First-principles data

compound, symmetry, functional, theoretical bandgap [eV], expt.
BaAu2S2, "I41/amd, tetragonal", HSEsol, 2.36, optical gap = 2.49 eV (at an unstated temperature)
YOs2Si2, "I4/mmm, tetragonal", r²SCAN, 0.00, -